First-principles data

- BaIrGe₃ (I4mm, no. 107): r2SCAN plasma frequency 3.90 eV, RMS Fermi velocity 6.12 ×10⁵ m/s, ρ_0λ product 20.8 ×10⁻¹⁶ Ω m², minimum plasma frequency 3.61 eV, maximum Drude plasma frequency 4.42 eV, ρ_0λ along the best axis 15.6 ×10⁻¹⁶ Ω m²
- SrAg₂MgCl₆ (R3, no. 146): r2SCAN+rVV10 shifted to the HSE06 gap photon energy hν at the 1 per micron onset of direct absorption 5.10 eV, calculated absorption edge offset above E_g 0.89 eV, photon energy hν at the 10 per micron onset of direct absorption 5.81 eV, direct absorption coefficient at 589 nm 0.00 per μm, theoretical maximum power conversion efficiency of a 0.5 μm thick solar cell from direct absorption 0.0 %
- KPb2UBr8 (P2/m): r2SCAN+U shifted to the HSE06 gap n(589 nm) at 43° from c 2.01, refractive index at 589 nm for light polarized along b 2.07, RI at 589 nm (vibration direction 44° from a) 2.09
- SrSi2 (P-3m1): r2SCAN (remark: metallic, and in good metals electrons carry most of the heat) Wiedemann–Franz electronic thermal conductivity at 300 K 29 W/m·K, bulk modulus divided by modulus of rigidity 1.52, longitudinal elastic wave velocity (v_l) 5.78 km/s, speed of sound (transverse waves) 3.43 km/s, average speed of sound 3.79 km/s, Debye temperature 395 K, theoretical minimum κ_L 0.86 W/m·K; vs experiment: SrSi2 (P4332): mean speed of sound 3.62 km/s (polycrystal, average speed of the Debye model), Debye temperature 380 K (polycrystal, from elastic constants, quoted from Hashimoto et al.)
- AlTa₄Se₈ (F4̄3m, no. 216): r2SCAN DOS at E_F with SOC 0.57 per eV per atom
- BaPaBr6 (C2/m): r2SCAN+rVV10 ⟨q_Bader⟩(Ba) 1.60 e, ⟨q_Bader⟩(Pa) 2.33 e, ⟨q_Bader⟩(Br) -0.66 e
- NaYbF₄ (P1, no. 1): r2SCAN formation energy -3.77 eV/atom; vs experiment: NaYbF4 (alloy, P-6): formation enthalpy -2253 kJ/mol (298 K, oxide melt solution calorimetry)
- Ba₂Ag₃Zn₄Al (P4̄m2, no. 115): r2SCAN ε_2 at 0.5 eV excluding the intraband (Drude) term 96, ε_2 at 0.75 eV excluding the intraband (Drude) term 56, ε_2 at 1 eV excluding the intraband (Drude) term 41, ε_2 at 1.25 eV excluding the intraband (Drude) term 33, ε_2 at 1.5 eV excluding the intraband (Drude) term 26, ε_2 at 2 eV excluding the intraband (Drude) term 12